At the PBEsol level, BiIn₄Sb₃ (space group #215) (remark: without LO-TO splitting) shows a highest zone-center phonon of 168 cm-1.
At the HISS level, tetrataenite (FeNi) (+3.6% shear deformation between [001] and [100]) shows a magnetic moment of 2.05 μB/atom. Experiment gives unstrained FeNi (alloy, Fm-3m) a saturation moment per atom of 1.64 μB (magnetic induction).
At the MS0 level, ClPSe (space group #156) (in the AsSeCl lattice) shows a theoretical band gap of 1.04 eV.
According to HSE06, BaCu₂S₄Si (space group #121) has a theoretical smallest direct gap of 2.476 eV.